Compound, Symmetry, System, observed, Method, Result
C4HClN2S2, P21/c, at 0.5 GPa, "C4HClN2S2 (P21/c) at ambient pressure: volume = 16.40 Å³/atom (100 K, diffraction)", rVV10, cell volume per atom 15 Å³/atom
SnVTa2Se8, P3m1, "-3% uniaxial strain along [11-20], other dimensions held", -, rev-vdW-DF2, net magnetic moment μ 0.1 μB/atom